Calculated properties

DFT (r2SCAN) run on Na2BeB2O5 [C2/c, no. 15] finished: formation energy per atom = -2.6 eV/atom
r²SCAN+U run on marinite Li2Mn(SO4)2 finished: average volume per atom = 12 Å3/atom [experimental value: volume = 12.13 Å³/atom (298 K, diffraction)]
r²SCAN+rVV10 run on AgTe3 [Im-3m, no. 229] (remark: without LO-TO splitting) finished: highest-frequency Γ mode without LO–TO splitting = 127 cm-1
r²SCAN+U run on MgCo3MnO8 [C2] finished: first moment of the normalized magnesium partial phonon density of states = 268 cm-1, first moment of the normalized cobalt partial phonon density of states = 356 cm-1, first moment of the normalized manganese partial phonon density of states = 341 cm-1, first moment of the normalized oxygen partial phonon density of states = 514 cm-1
DFT (r2SCAN) run on SrY2Si3O10 [P-1, no. 2], temperature: 300 K finished: frequency ω at which the normalized cumulative κL reaches 50% = 62 cm-1, frequency ω at which the normalized cumulative κL reaches 90% = 175 cm-1
DFT (r2SCAN) run on VAl10 [Fd-3m, no. 227], temperature: 600 K finished: frequency ω at which the normalized cumulative κL reaches 50% = 64 cm-1, frequency ω at which the normalized cumulative κL reaches 90% = 251 cm-1
r²SCAN with spin–orbit coupling run on Bi2Te3-type In2Te3, hole-type charge carriers (remark: The undoped crystal's own electrons and holes change the coefficient by 10 μV/K or more up to 10²¹ per cm³ at 300 K, up to 10²¹ at 600 K and up to 10²¹ at 900 K, and the second set's often at heavier doping and lower temperature too. Those values hang on the overlap, and on giving electrons and holes the same relaxation time. r2SCAN can close a real gap. HSE06 gives these bands no gap) finished: Seebeck coefficient S at T = 900 K and doping concentration 1e+18 cm⁻³ = 2 μV K⁻¹, Seebeck coefficient S at T = 900 K and doping concentration 1e+19 cm⁻³ = 2 μV K⁻¹, Seebeck coefficient S at T = 900 K and doping concentration 1e+20 cm⁻³ = 3 μV K⁻¹, Seebeck coefficient S at T = 900 K and doping concentration 1e+21 cm⁻³ = 7 μV K⁻¹
DFT (r2SCAN) run on Ba4GaTaO8 [Cmmm, no. 65], temperature: 300 K finished: frequency ω at which the normalized cumulative κL reaches 50% = 52 cm-1, frequency ω at which the normalized cumulative κL reaches 90% = 251 cm-1